r2SCAN+U predicts that triclinic magnesium iron vanadium oxide Mg₂FeV₃O₁₁ in P1̄, no. 2 has a maximum spin moment within an atomic sphere of 3.99 μB.

r2SCAN+rVV10 predicts that rhombohedral cesium sodium gadolinium bromide CsNa₂GdBr₆ in R3, no. 146 has a formation energy relative to the convex hull of 48 meV atom⁻¹, a cohesive energy (E_coh) of 3.59 eV per atom and a theoretical density of 4.01 g/cm^3.

r2SCAN gives tetragonal CuYOTe in P4/nmm, no. 129 a calculated bandgap of 1.64 eV.

r2SCAN+U predicts that tetragonal strontium manganese rhodium oxide Sr₂MnRhO₆ in I4/m, no. 87 has a magnetic moment on the manganese atom of 2.64 μB and a magnetic moment on the rhodium atom of 0.57 μB.

r2SCAN predicts that tetragonal barium ruthenium gallium phosphide BaRuGaP in P4/nmm, no. 129 has a CIELAB lightness of 74, a CIELAB red-green coordinate a* of 1, a CIE b* of 10 and a C* value in CIELAB color space of 11.

r2SCAN predicts that orthorhombic Mn₂NiPt₅ intermetallic in Pbam, no. 55 has a D(EF) with spin-orbit interaction of 0.54 per eV per atom and a spin-orbit-corrected cohesive energy E_coh of 5.07 eV per atom.

r2SCAN shifted to the HSE06 gap with spin–orbit coupling gives monoclinic strontium calcium lead chloride SrCa₂PbCl₈ in P2/m, no. 10 an E_onset (direct absorption, α = 1/μm) of 4.58 eV, a calculated onset energy in excess of the band gap Eg of 0.08 eV, an E_onset (direct absorption, α = 10/μm) of 4.64 eV, a direct-transition absorption coefficient α(589 nm) of 0.00 per μm and a η_max of an ideal 0.5 μm thick solar cell (direct transitions only) of 0.0 %.

r2SCAN+U gives ZnScCrO4 in Imma a mean Cr spin magnetic moment including the spin polarization it induces of 3 μB.

r2SCAN gives rhombohedral Ta₂V₃Ru intermetallic in R3̄m, no. 166 an unscreened free-electron (Drude) plasma energy of 3.98 eV, a lowest of the three principal unscreened plasma energies of 3.79 eV, an energy of the lowest plasmon mode of 20.81 eV, an absorptance averaged over the solar spectrum in the opaque limit of 39 %, a light transmittance τv of a 10 nm layer of 10 % and a spectral width of the indefinite-permittivity range of 0.00 eV.

r2SCAN predicts that monoclinic Y₄Ni₃Pt intermetallic in Pm, no. 6 has a volume per atom of 20.7 Å3/atom.

r2SCAN+U+rVV10 gives trigonal cesium bismuth manganese chloride CsBiMnCl₆ in P312, no. 149 a Nv at 300 K of 7.8e+20 cm^-3, a separation of the two highest valence bands in the VBM spin channel of 0.00 eV and a depth of the opposite-spin valence-band top below the VBM of 0.36 eV.

In the lab, CoV3O8 (alpha, orthorhombic Ibam) shows an ordered moment of 3.53 μB (for Co, 5 K, single crystal neutron diffraction). r2SCAN+U gives CoV3O8 in P1 a maximum spin moment within an atomic sphere of 2.48 μB.

r2SCAN gives trigonal Bi₂Ba₃TeO₉ in P3̄c1, no. 165 a CBM effective mass of 0.57 mₑ.

r2SCAN predicts that monoclinic Sr₂AgB₂O₆ in C2/m, no. 12 has a ratio of bulk modulus to shear modulus of 2.76, a longitudinal acoustic velocity of 4.96 km s⁻¹, a speed of sound (transverse waves) of 2.45 km s⁻¹, an average sound velocity of 2.75 km s⁻¹, a Debye temp. of 352 K and a theoretical minimum κL of 1.0 W/(m·K).

r2SCAN+rVV10 predicts that Ba6SbI3Br2 in C2/m has a ρλ product along the least favorable axis of 28.6 ×10⁻¹⁶ Ω m².

r2SCAN gives rhombohedral yttrium tungsten oxide Y₆WO₁₂ in R3̄, no. 148 an effective mass of conduction electrons within the a–b plane of 15 mₑ and an electron effective mass along the c axis of 5.4 mₑ.

r2SCAN+U gives Cs4KPu3O12 in I4/m a volume per atom of 17.8 Å3/atom.

r2SCAN predicts that orthorhombic La₄N₃F in Cmmm, no. 65 has a stiffness matrix element C11 of 192 GPa, a stiffness matrix element C12 of 62.1 GPa, a stiffness matrix element C13 of 86.5 GPa, a stiffness matrix element C22 of 230 GPa, a stiffness matrix element C23 of 66.8 GPa and a stiffness matrix element C33 of 199 GPa.

r2SCAN gives Ca2ThPuN4 in P2/m a volume per atom of 16.0 Å3/atom.

r2SCAN gives tetragonal YNiGa₅ intermetallic in P4/mmm, no. 123 a ρλ product along the least favorable axis of 18.5 ×10⁻¹⁶ Ω m².

r2SCAN gives B2 MgNd a formation enthalpy of -0.13 eV per atom.

r2SCAN gives orthorhombic La₅Rh₂Pt₂ intermetallic in Cmce, no. 64 a D(EF) with spin-orbit interaction of 0.49 per eV per atom and a spin-orbit-corrected cohesive energy E_coh of 5.36 eV per atom.

r2SCAN gives Li2MgHfSe4 in P2/m an EFG tensor eigenvalue Vzz for Mg of 0.58 ×10²¹ V/m², a magnesium electric field gradient (EFG) asymmetry parameter of 0.07, a magnitude of the Mg quadrupole coupling constant of 2.77 MHz, a highest ν_NQR(Mg) of 0.832 MHz, an EFG tensor eigenvalue Vzz for Hf of -11.5 ×10²¹ V/m² and a hafnium electric field gradient (EFG) asymmetry parameter of 0.15.

r2SCAN gives rhombohedral magnesium rhodium silicide MgRh₃Si₇ in R3̄c, no. 167 a B0 of 160 GPa.